* Cs2ZnSi2As4 (P42/mcm): r2SCAN+rVV10 ΔEf -0.33 eV per atom
* wurtzite AlAs (P63mc): r²SCAN atomic volume 22.9 Å^3/atom [measured: AlAs (F-43m): volume 22.67 Å³/atom (diffraction)]